DFT results

crystal  symmetry  system  functional  result  experiment
trilead tetraoxide  Pbam, No. 55  -0.75% biaxial strain in the (100) plane  r²SCAN  static dielectric constant 22.3  unstrained Pb3O4 (P42/mbc): static permittivity 20 (powder, 300 K, dielectric measurement)
TaNb4  I4/mmm  -  PET-OMAD-S (machine-learned potential)  formation energy 0.00 eV per atom  -